- Lu2Mo3O12 (space group Fmm2): r²SCAN+D4 cell volume per atom 15.6 A^3/atom
- LaEuAl2O6 (space group Fm-3m): r2SCAN meta-GGA cell volume per atom 10.6 A^3/atom
- Ag2PbSnS4 (space group I222): r²SCAN+rVV10 cell volume per atom 23.2 A^3/atom
- MgSnN2 (space group R-3m): r²SCANh cell volume per atom 11.1 A^3/atom
- Cs2LiLuF6 (space group Fm-3m): r2SCAN meta-GGA cell volume per atom 16.8 A^3/atom
- Sc2IrPd (space group Fm-3m): GGA-PBE cell volume per atom 17.4 A^3/atom
- Ag2HgO2 (space group Ibam): HSE06 hybrid DFT cell volume per atom 21.4 A^3/atom [expt.: Ag2HgO2 (P43212): volume 16.05 Å³/atom (diffraction)]
- CsMo2Cl7 (space group P21/m): r2SCAN meta-GGA cell volume per atom 28.6 A^3/atom
- CsTiI3 (space group P6_3/mmc): r2SCAN meta-GGA cell volume per atom 40.9 A^3/atom
- Li2CdCl4 (space group C2): r²SCAN+rVV10 cell volume per atom 21.7 A^3/atom
- CaCoIn2 (space group Cmcm), spin polarisation off: r2SCAN meta-GGA cell volume per atom 21.3 A^3/atom
- RbLi2Br3 (space group Cmc21): r²SCAN+rVV10 cell volume per atom 30.3 A^3/atom